Simulation summary

M11-L gives TlAlPo2 [I4/mcm] (+4.5% biaxial strain in the (001) plane) a calculated minimum direct energy gap of 1.198 eV. MN12-SX predicts that triclinic GaIn3O12Y4 [P-1] has a calculated minimum direct energy gap of 3.537 eV. PBEsol gives trigonal InSSbSe2 [P3m1] a calculated minimum direct energy gap of 0.469 eV. HSE06 predicts that RbBaAs [P-62m] has a calculated minimum direct energy gap of 0.897 eV and a directionally averaged hole effective mass (harmonic mean) of 0.381 m_0. revPBE0 predicts that orthorhombic Te5Zr [Cmcm] (+1.5% [001] uniaxial strain, lateral dimensions fixed) has a calculated minimum direct energy gap of 0.555 eV. Experiment gives unstrained Te5Zr (orthorhombic Cmcm) a band gap of 0.01 eV (single crystal, 2 K, magneto-optical transmission). HSE06 predicts that trigonal CSi [P3m1] has a calculated minimum direct energy gap of 3.887 eV. Measurements on CSi (3C, F-43m) find a smallest direct gap of 6.0 eV (298 K). HSE06 gives orthorhombic Br2CTe4 [Pna21] a calculated minimum direct energy gap of 1.528 eV and a directionally averaged hole effective mass (harmonic mean) of 1.238 m_0. HSE12 gives triclinic Al2As2Ga3InSb4 [P1] (uniaxial strain ε = +2% along [010]) a calculated minimum direct energy gap of 1.112 eV. LDA predicts that SrPO3 [I4/mmm] has a calculated minimum direct energy gap of 2.335 eV. rMS-RPBEl gives CBr4 [Cmc21] a calculated minimum direct energy gap of 3.620 eV. HSE06 predicts that monoclinic LiNb13O33 [C2/m] (+0.75% shear, axes [100] and [010]) (remark: doubtful: the cells may differ in a second way, such as a distortion that only some of them made, so their differences needn't come from the stated change) has a calculated minimum direct energy gap of 3.764 eV, a directionally averaged hole effective mass (harmonic mean) of 7.361 m_0 and an elastic strain energy of -0.120 meV atom⁻¹. r2SCANh predicts that trigonal BePbSe4Zn2 [P3m1] has a calculated minimum direct energy gap of 1.992 eV. PBEsol gives NaBH4 [Cmcm] a calculated minimum direct energy gap of 6.378 eV. r2SCAN50 predicts that trigonal Ba2PbS3 [P-3m1] has a calculated minimum direct energy gap of 5.002 eV. HSE06 gives Ag3SnF7 [R3m] a calculated minimum direct energy gap of 2.683 eV and a median energy of optical transitions of 11.57 eV. GW (G0W0 from r2SCAN) predicts that triclinic C18H12ClN3O3 [P-1] (under 2 GPa pressure) has a calculated minimum direct energy gap of 3.763 eV. HSE06+D3 predicts that GeH3Cl [Cmc21] has a calculated minimum direct energy gap of 6.280 eV. LDA gives hexagonal AgBi2CuO4 [P-6m2] a calculated minimum direct energy gap of 1.270 eV. DD-RSH-CAM gives LaLuAl2O6 [P-3m1] (at 10 GPa) a calculated minimum direct energy gap of 7.124 eV. LDA gives BaIn2O4 [R-3m] (+3.6% shear strain between [1-100] and [11-20]) a calculated minimum direct energy gap of 1.215 eV. As measured, unstrained BaIn2O4 (monoclinic, P21/c) has a band gap of 2.8 eV (powder, diffuse reflectance). HSE06 gives orthorhombic CdPb2S2Se [Imm2] (+0.75% shear, axes [001] and [100]) a calculated minimum direct energy gap of 1.605 eV, a directionally averaged hole effective mass (harmonic mean) of 0.253 m_0, an elastic strain energy of 0.120 meV atom⁻¹ and a shear stress of 0.202 GPa. TASK predicts that SrO [Pm-3m] (at 10 GPa) has a calculated minimum direct energy gap of 4.271 eV. Measurements on SrO (NaCl type, Fm-3m) at ambient pressure find a smallest direct gap of 5.79 eV (single crystal, 2 K, direct gap at X point). PBEsol predicts that Fr3YLu2S6 [C2/m] (at 1 GPa) has a calculated minimum direct energy gap of 2.219 eV. TASK gives monoclinic H8SnSr2 [C2/m] a calculated minimum direct energy gap of 3.900 eV. r2SCAN predicts that rhombohedral Al5As3NP [R3m] (under 6 GPa pressure) has a calculated minimum direct energy gap of 0.442 eV. r2SCAN predicts that rhombohedral As2BaNa4 [R-3m] (+3% biaxial strain parallel to (10-10), zero out-of-plane strain) has a calculated minimum direct energy gap of 0.924 eV. DSH gives tetragonal GaLaO4Sr [I4mm] a calculated minimum direct energy gap of 6.251 eV. GW (G0W0 from r2SCAN) gives triclinic C10H10Br2CdN6O2 [P-1] (in the unit cell of C10H10Cl2CdN6O2) a calculated minimum direct energy gap of 4.654 eV. r2SCAN+D3(BJ) predicts that triclinic CH3N3O2Se [P-1] (-0.8% biaxial strain parallel to (010)) has a calculated minimum direct energy gap of 3.969 eV. r2SCAN+rVV10 predicts that tetragonal AgBrOPb [P4/nmm] has a calculated minimum direct energy gap of 0.678 eV. r2SCAN0 gives corundum-type Mg4Ta2O9 [P-3c1] (+2% biaxial strain in the (11-20) plane) a calculated minimum direct energy gap of 7.027 eV. rev-vdW-DF2 predicts that Ti3SnS5Se3 [P3m1] (on the lattice of Hf3SnS5Se3) (remark: doubtful: the gap is so narrow that the bands may be crossed or inverted) has a calculated minimum direct energy gap of 0.109 eV.